wurtzite zinc telluride (P63mc, no. 186) | DFT-r2SCAN | directionally averaged lattice thermal conductivity κL at 300 K 15.78 W/mK | lattice thermal conductivity perpendicular to the c axis at 300 K 15.96 W/mK | c-axis phonon thermal conductivity κph at T = 300 K 15.42 W/mK | κl,avg (300 K, no isotope scattering) 16.35 W/mK [measured: ZnTe (F-43m): thermal conductivity = 0.18 W/(cm K) (300 K, lattice part), thermal conductivity = 18 W/(m K) (300 K); ZnTe (cubic, F-43m): thermal conductivity = 0.18 W/(cm K) (300 K)]
LaAuGa2 (R-3m), +1.5% biaxial strain in the (0001) plane | MS-PBEl | volume per atom 22.2 Å^3/atom
FeCuN (P4/nmm, no. 129), at 8 GPa | DFT-HSE06 | density of states within about 0.2 eV of the Fermi energy 0.259 states/eV per atom | spin polarization near the Fermi level -19.33 % | max. atomic spin moment ms 3.718 Bohr magnetons
CrB-type yttrium monosilicide, -1.5% uniaxial deformation along [010] | DFT-PBEsol | density of states within about 0.2 eV of the Fermi energy 0.521 states/eV per atom | average vF 4.397 10⁵ m/s | energy relative to the unstrained structure 3.114 meV per atom | uniaxial stress σ (positive in tension) -3.234 GPa
Cd4Zn2Se2Te3S (P1, no. 1), biaxially strained by +2% in the (100) plane | MACE-MPA-0 (machine-learned potential) (remark: without LO-TO splitting) | top zone-centre optical mode 242 cm-1
rhombohedral bismuth iron oxide | SCAN+rVV10 | volume per atom 12.2 Å^3/atom [measured: volume = 12.47 Å³/atom (295 K, diffraction)]
Zr2Cu2Ag2InAl (P-4m2, no. 115), keeping the Zr2Pd2Ag2InAl lattice | DFT-r2SCAN | avg. NN distance rNN 2.821 angstrom | mean Cu-site bond distance (CN = 14) 3.041 angstrom
ZrPdAl (Imma, no. 74) | SevenNet-l3i5 (machine-learned potential) | volume per atom 17.4 Å^3/atom